DFT results

| crystal | space group | system | method | remark | result | observed |
|---|---|---|---|---|---|---|
| Ti2Zn2NiCuAl2 | P-4m2 | - | DFT-PBEsol | without LO-TO splitting | top zone-centre optical mode 325 cm⁻¹ | - |
| AuAs | Cmcm, No. 63 | on the lattice of AuSb | r2SCAN+D4 | - | DOS within ~0.2 eV of EF 0.459 states/eV per atom; Fermi-surface average of vF 5.898 10⁵ m/s | - |
| orthorhombic CuGeO₃ | Pmma, No. 51 | +1% biaxial strain in the (001) plane | MACE-MPA-0+D3(BJ) (machine-learned potential) | not the ground state; without LO-TO splitting | top zone-centre optical mode 709 cm⁻¹ | unstrained CuGeO3 (Pmma): highest zone-centre phonon 879 cm⁻¹ (Raman scattering) |
| B2 NiMn | Pm-3m | - | DFT-PBEsol | - | magnetization M 2.2 Bohr magnetons per atom | - |
| TlRb₂PO₄ | Imm2, No. 44 | - | DFT-r2SCAN | - | E_form -2.1 eV atom⁻¹ | - |
| GaMn | P2₁3, No. 198 | - | AM05 | - | DOS within ~0.2 eV of EF 0.876 states/eV per atom; degree of spin polarisation around EF -34.70 %; maximum site-projected spin moment 2.855 μ_B | - |
| Hf8Rh2AgAu | I4/mmm | -1% biaxial strain in the (110) plane | DFT-r2SCAN | - | calculated band gap 0.0 eV | - |
| SnZn₆O₈ | Fm3̄m, No. 225 | - | LDA+U | - | calculated smallest valence-to-conduction band gap at the same k-point 1.909 eV | - |